First-principles data

## Y6CoCu5 [Immm], (001) surface, 14.4 Å film
HSE12 results
work function Φ: 3.19 eV

## AlHPRb [P63mc, hexagonal], Si_P defect, 1 of 18 replaced
LDA results
remark: doubtful
theoretical largest energy gap near the Fermi level: 1.169 eV

## C2N2H5Cl [Cmc21, orthorhombic], free-standing 2D crystal, 2-layer-thick film
rev-vdW-DF2 results
remark: doubtful
CBM depth below vacuum: 3.41 eV

## N2OZr2 (010) surface [C2/m, monoclinic], film 6.4 angstroms in thickness
r2SCAN+D3(BJ)-ATM results
CBM depth below vacuum: 2.94 eV

## MgCd3Zn2Te4S2 [Cm]
HSE06 results
average distance from S to its 4 nearest neighbors: 2.506 Å
average distance from Te to its 4 nearest neighbors: 2.762 Å

## RhPd5 [P4/mmm], (101) surface, 8.0 Å film
r2SCAN results
mean distance to the closest neighbouring atom: 2.668 Å
height difference between the highest and lowest nuclei in the film: 6.990 Å
minimum atomic pair distance r_min: 2.617 Å

## Bi2HgSn (110) surface [Fm-3m, cubic], film 5.4 angstroms in thickness
WC results
remark: doubtful
work function Φ: 4.18 eV

## Co2FeNi4Pt [Pmmm, orthorhombic], Mn_Fe defect, 1 of 4 replaced
PBEsol results
lattice parameter along the a axis: 3.536 Å
unit-cell parameter b: 3.595 Å
lattice parameter c: 7.041 Å
average distance from the impurity site to the 12 nearest atoms: 2.493 Å
ΔV_atom/V_atom: 0.215 %

## RuCo2Ag [P3m1], (11-20) surface, 7.9 Å film
rev-vdW-DF2 results
theoretical band-gap energy: 0.00 eV

## BiTe4Tl5 (100) surface [C2/m, monoclinic], film 9.6 angstroms in thickness
PBEsol results
ionization potential: 3.79 eV

## Te2VZr6 [P-62m, hexagonal], Br_Te defect, x_Br = 16.7%
r2SCAN results
lattice parameter along the a axis: 7.780 Å
lattice parameter c: 3.693 Å
average distance from the impurity site to the 9 nearest atoms: 3.007 Å
ΔV_atom/V_atom: -0.863 %

## Ge2Zn2Zr (001) surface [Cmcm, orthorhombic], film 7.6 angstroms in thickness
MS-B86bl results
remark: doubtful: it includes the strain energy of another functional's geometry
specific surface energy: 1.25 J/m^2

## C3NbTa2 (10-10) surface [P-3m1, trigonal], film 5.4 angstroms in thickness
optB88-vdW results
theoretical band-gap energy: 0.00 eV

## Br2Li4NNa [R-3m, rhombohedral], V_Na× defect, 32-site supercell, all Δμ = 0 relative to the elemental phases
PET-OMat-S (machine-learned potential) results
defect formation enthalpy ΔHf: 1.14 eV

## C3Hf2NTa2 [Pmmm, orthorhombic], V_Hf× defect (next to 6 C), 32-site supercell, all Δμ = 0 relative to the elemental phases
HSE06 results
remark: doubtful: it includes the strain energy of another functional's geometry
defect formation enthalpy ΔHf: 6.17 eV

## AlCaPt, (100)-oriented film, t ≈ 7 Å, outermost Al atoms replaced with Ga
HISS+SOC results
theoretical band-gap energy: 0.00 eV

## V8W (101) surface [I4/mmm, tetragonal], film 5.7 angstroms in thickness
HSEsol results
DOS near EF (about ±0.2 eV): 0.790 states/eV per atom

## Al2As6Ga5Sb [R3m, rhombohedral], V_Ga× defect (site 4 of 5), calculated in a cell of 42 atoms
HSE06 results
remark: doubtful
total magnetization of the cell: 1 Bohr magnetons

## Cu3IrNbRu3 [P3m1, trigonal]
r2SCAN results
calculated density: 11.88 g/cc
mean distance to the closest neighbouring atom: 2.588 Å
lattice parameter along the a axis: 5.418 Å
lattice parameter c: 8.566 Å
average distance from Ir to its 12 nearest neighbors: 2.680 Å
average distance from Nb to its 12 nearest neighbors: 2.700 Å

## PtSiZr (10-10) surface [P63mc, hexagonal], film 7.3 angstroms in thickness
r2SCAN results
specific surface energy: 2.18 J/m^2

## protactinium diphosphide [P4/nmm, tetragonal], Sr_Pa defect, 1 of 8 replaced
r2SCAN+SOC results
remark: doubtful: it includes the strain energy of another functional's geometry
substitution energy: 1.16 eV

## chalcopyrite BeGeN2 (110) surface, film 8.9 angstroms in thickness
HSE12 results
theoretical lowest direct bandgap: 3.881 eV
lab value: bulk BeGeN2 (Pmc21): band gap 4.9 eV (powder, diffuse reflectance)

## CeRuSn (001) surface [C2/m, monoclinic], film 9.6 angstroms in thickness
r2SCAN results
mean distance to the closest neighbouring atom: 2.372 Å
height difference between the highest and lowest nuclei in the film: 7.871 Å
minimum atomic pair distance r_min: 2.145 Å

## CaS2Y [P4/mmm, tetragonal]
PBEsol results
elastic stiffness constant C13: 21.58 GPa
elastic stiffness constant C33: 201.5 GPa
elastic stiffness constant C44: 37.56 GPa
Poisson's ratio (Hill): 0.236
longitudinal wave speed cL in a polycrystal: 6.346 km/s
polycrystalline transverse sound velocity: 3.729 km/s

## Ba2InPd3 [R-3m, rhombohedral], N_i× defect, 24-site supercell, all Δμ = 0 relative to the elemental phases
r2SCAN results
defect formation enthalpy ΔHf: 0.42 eV

## gadolinium phosphide (001) surface [Fm-3m, cubic], film 11.3 angstroms in thickness
HSE06 results
DOS near EF (about ±0.2 eV): 0.032 states/eV per atom
largest local spin magnetic moment μ_spin: 6.890 Bohr magnetons

## RbLiZnO2 [I-4m2]
HSE06 results
formation energy: -1.54 eV atom⁻¹

## 1T-silicon ditelluride [P-3m1, trigonal], Nb_Si defect, 1 of 18 replaced
SevenNet-0 (machine-learned potential) results
remark: doubtful: it includes the strain energy of another functional's geometry
substitution energy: -1.67 eV

## La3Zn2 (101) surface [I4/mmm, tetragonal], film 3.7 angstroms in thickness
LDA results
DOS near EF (about ±0.2 eV): 1.595 states/eV per atom

## CaO2Zn (001) surface [Pnma, orthorhombic], film 5.3 angstroms in thickness
r2SCAN results
CBM depth below vacuum: 2.94 eV

## CaFeNiAs2 [I-4m2], (100) surface, 7.9 Å film
LDA results
remark: not the ground state; doubtful: it includes the strain energy of another functional's geometry
specific surface energy: 1.37 J/m^2

## P2Rh5Sr [Immm, orthorhombic]
r2SCAN results
Debye characteristic temperature from elastic data: 355.0 K